crystal, space group, observed, method, volume [A^3/atom]
CrNaRb2F5, P4/mmm, -, HSE06, 17.8
ZnNi11, C2/m, -, r2SCAN, 10.7
TaAu2CsS4, P2, -, r2SCAN, 31.1
AlF3, R32, volume 10.86 Å³/atom (diffraction), r2SCAN, 11.1
EuZnSiS4, Ama2, -, PBE, 22.9
post-aragonite SrCO3, -, SrCO3 (Pnma): volume 12.84 Å³/atom (diffraction), HSE06, 11.9
Co5Y2B4, Fmmm, -, r2SCAN, 11.2
KClO4, P6222, "KClO4 (Pnma): volume 14.80 Å³/atom (120 K, diffraction)", PBE, 21.2
CrLa2O2I4, C2/m, -, r2SCAN+U, 29.9
RbFeO2, I-42d, "RbFeO2 (Pbca): volume 16.86 Å³/atom (298 K, diffraction)", r2SCAN, 16.8
Eu2O(OH)Cl, C2/m, -, PBE, 18.2
Pt6RuMn, Fm-3m, -, r2SCAN, 15.0